Computed values

Cs1 O6 W2 (I4₁/amd, #141) was studied in r2SCAN+U, where its plasma frequency equals 0.39 eV, its Fermi velocity vF (rms) equals 1.23 ×10⁵ m/s, its ρλ equals 475 ×10⁻¹⁶ Ω m², its ωp,min equals 0.30 eV, its Drude plasma energy (maximum over directions) equals 0.42 eV and its product of resistivity and electron mean free path along the most favourable axis equals 377 ×10⁻¹⁶ Ω m².

In the lab, CsCdBr3 (Pm-3m) shows a volume of 30.28 Å³/atom (diffraction). cubic perovskite CsCdBr3 (Pm-3m) was studied in r2SCAN+rVV10, where its volume equals 33.2 Å^3/atom.

Within DFT (r2SCAN), Ag1 O8 P2 Sb1 (P3̄, #147) is found to have an electron effective mass m* of 0.56 m0.

Within DFT (r2SCAN), Al3 Ga4 La2 Mg1 (P4̄m2, #115) is found to have a Mg quadrupolar coupling constant CQ (absolute value) of 4.71 MHz and a highest-frequency Mg NQR line of 1.41 MHz.